At the r2SCAN level, ZrTiN₂ (space group P4/mmm) shows an electronic density of states near the Fermi level (within about 0.2 eV) of 0.413 states/eV per atom and a Fermi-surface average of v_F of 7.404 10⁵ m/s.
According to r2SCAN, Hf₃Zr₂N₅ (space group R3̄m) (-1% [11̄00] uniaxial strain) has an electronic density of states near the Fermi level (within about 0.2 eV) of 0.319 states/eV per atom, a strain energy per atom of 1.334 meV atom⁻¹ and a uniaxial stress σ (positive in tension) of -3.642 GPa.
According to PBE, hafnium mononitride (space group P6₃/mmc) ((0001) plane strained biaxially by +3%, remaining dimensions unchanged) (remark: doubtful: the k-mesh, or the interpolation on it, may be too coarse) has an electronic density of states near the Fermi level (within about 0.2 eV) of 0.250 states/eV per atom and a Fermi-surface average of v_F of 5.155 10⁵ m/s.
According to PBE, Nb6PtAl (space group Pm-3) (remark: doubtful) has an electronic density of states near the Fermi level (within about 0.2 eV) of 1.482 states/eV per atom.
According to PBE+SOC, AuZn (space group R-3m) has an electronic density of states near the Fermi level (within about 0.2 eV) of 0.307 states/eV per atom.
At the PBEsol level, Al₂Cu (space group I4/mmm) (at p = 9 GPa) shows an electronic density of states near the Fermi level (within about 0.2 eV) of 0.360 states/eV per atom.
At the PBEsol level, AgAuCuSn (space group P3m1) shows an electronic density of states near the Fermi level (within about 0.2 eV) of 0.344 states/eV per atom.
According to PW91, LaPt₅ (space group P6/mmm) has an electronic density of states near the Fermi level (within about 0.2 eV) of 0.712 states/eV per atom.
At the r2SCAN level, NbNiSi₄ (space group R3̄m) shows an electronic density of states near the Fermi level (within about 0.2 eV) of 0.350 states/eV per atom.
According to PBE, Hf₃Zr (space group Pmm2) has an electronic density of states near the Fermi level (within about 0.2 eV) of 0.812 states/eV per atom and a Fermi-surface average of v_F of 3.325 10⁵ m/s.
According to AM05, HfZrWN3 (space group P3m1) has an electronic density of states near the Fermi level (within about 0.2 eV) of 0.406 states/eV per atom.
At the PBEsol level, Ti₃Co₃GeSi₂ (space group P6̄) shows an electronic density of states near the Fermi level (within about 0.2 eV) of 0.780 states/eV per atom.
At the PW91 level, NiAs-type molybdenum mononitride (space group P6₃/mmc) shows an electronic density of states near the Fermi level (within about 0.2 eV) of 0.477 states/eV per atom and a Fermi-surface average of v_F of 6.825 10⁵ m/s.
According to PBEsol, SrCaRu₂O₆ (space group P4/mmm) (at p = 12 GPa) (remark: doubtful) has an electronic density of states near the Fermi level (within about 0.2 eV) of 0.495 states/eV per atom and a maximum spin magnetic moment on a single atom of 0.814 μ_B.
At the TPSS level, Cu₄InBi (space group P6̄m2) (at p = 8 GPa) shows an electronic density of states near the Fermi level (within about 0.2 eV) of 0.308 states/eV per atom.
At the PBE level, AuAg2In2 (space group Aea2) shows an electronic density of states near the Fermi level (within about 0.2 eV) of 0.407 states/eV per atom.
At the PBE level, MnCo₃ (space group P2/m) shows an electronic density of states near the Fermi level (within about 0.2 eV) of 1.169 states/eV per atom, a Fermi-surface average of v_F of 2.473 10⁵ m/s, a spin polarization near the Fermi level of -46.23 % and a maximum spin magnetic moment on a single atom of 2.808 μ_B. When Co0.75Mn0.25 (alloy, Fm-3m) is measured, the ordered moment is 0.6 μB (for Co, average moment).
According to rVV10, rock-salt lanthanum monotelluride has an electronic density of states near the Fermi level (within about 0.2 eV) of 0.773 states/eV per atom and a Fermi-surface average of v_F of 5.799 10⁵ m/s.
At the PBEsol level, Ag₃Zn₃Sn₂ (space group Pm) ((010) plane strained biaxially by +1%, remaining dimensions unchanged) shows an electronic density of states near the Fermi level (within about 0.2 eV) of 0.295 states/eV per atom, a strain energy per atom of 1.623 meV atom⁻¹ and an average in-plane stress (σ_xx + σ_yy)/2 (tensile > 0) of 1.584 GPa.
According to PBE, platinum ((001) in-plane biaxial strain of -1%) has an electronic density of states near the Fermi level (within about 0.2 eV) of 1.870 states/eV per atom, a Fermi-surface average of v_F of 4.018 10⁵ m/s, a strain energy per atom of 1.717 meV atom⁻¹ and an average in-plane stress (σ_xx + σ_yy)/2 (tensile > 0) of -2.068 GPa.
According to r2SCAN, ruthenium metal ((0001) in-plane biaxial strain of +1.5%) has an electronic density of states near the Fermi level (within about 0.2 eV) of 0.772 states/eV per atom, a Fermi-surface average of v_F of 6.954 10⁵ m/s, a strain energy per atom of 11.53 meV atom⁻¹ and an average in-plane stress (σ_xx + σ_yy)/2 (tensile > 0) of 9.302 GPa.
At the WC level, La₂RuMnO₆ (space group Fm3̄m) shows an electronic density of states near the Fermi level (within about 0.2 eV) of 0.287 states/eV per atom, a spin polarization near the Fermi level of -21.17 % and a maximum spin magnetic moment on a single atom of 2.531 μ_B.
According to LDA, Ge7Si (space group R3) (+0.75% shear strain between [0001] and [1-100]) has an electronic density of states near the Fermi level (within about 0.2 eV) of 0.171 states/eV per atom, a strain energy per atom of 0.189 meV atom⁻¹ and a shear component of the stress tensor of 0.374 GPa.
At the GFN1-xTB (tight binding) level, Si₂CGe (space group R3m) ((0001) in-plane biaxial strain of -1%) shows an electronic density of states near the Fermi level (within about 0.2 eV) of 0.142 states/eV per atom.
According to PBEsol, Ag₃CuCo₂Sn₂ (space group Amm2) (under uniaxial strain of +3% in the [100] direction, other dimensions fixed) has an electronic density of states near the Fermi level (within about 0.2 eV) of 0.753 states/eV per atom, a spin polarization near the Fermi level of -47.36 %, a maximum spin magnetic moment on a single atom of 1.316 μ_B, a strain energy per atom of 7.378 meV atom⁻¹ and a uniaxial stress σ (positive in tension) of 4.917 GPa.
At the r2SCAN level, GaAl2As2Bi (space group P3m1) shows an electronic density of states near the Fermi level (within about 0.2 eV) of 0.033 states/eV per atom, a Voigt–Reuss–Hill shear modulus of 35.46 GPa, a Young's modulus (Voigt–Reuss–Hill average) of 88.99 GPa, a C11 of 112.1 GPa, a C12 of 37.06 GPa and a C13 of 29.54 GPa.
According to PBEsol, AuPbO2 (space group P63/mmc) (+0.8% uniaxial strain along [0001]) has an electronic density of states near the Fermi level (within about 0.2 eV) of 0.365 states/eV per atom, a strain energy per atom of 0.439 meV atom⁻¹ and a uniaxial stress σ (positive in tension) of 0.973 GPa.
At the PW91 level, Hf₃ZrN₂ (space group Amm2) (at p = 15 GPa) shows an electronic density of states near the Fermi level (within about 0.2 eV) of 0.435 states/eV per atom.
At the LDA (VWN) level, LuTi₅ (space group P6/mmm) shows an electronic density of states near the Fermi level (within about 0.2 eV) of 1.966 states/eV per atom.
According to PBEsol, anti-NiAs-type niobium mononitride (+0.8% [11̄00] uniaxial strain) has an electronic density of states near the Fermi level (within about 0.2 eV) of 0.308 states/eV per atom, a Fermi-surface average of v_F of 4.150 10⁵ m/s, a strain energy per atom of 0.533 meV atom⁻¹ and a uniaxial stress σ (positive in tension) of 2.459 GPa.
At the LDA (VWN) level, cubic Rb₃Bi shows an electronic density of states near the Fermi level (within about 0.2 eV) of 0.033 states/eV per atom.
At the revPBE level, rock-salt scandium monoantimonide (space group Fm3̄m) (+2% [001] uniaxial strain) shows an electronic density of states near the Fermi level (within about 0.2 eV) of 0.179 states/eV per atom, a Fermi-surface average of v_F of 6.296 10⁵ m/s, a strain energy per atom of 3.844 meV atom⁻¹ and a uniaxial stress σ (positive in tension) of 2.440 GPa.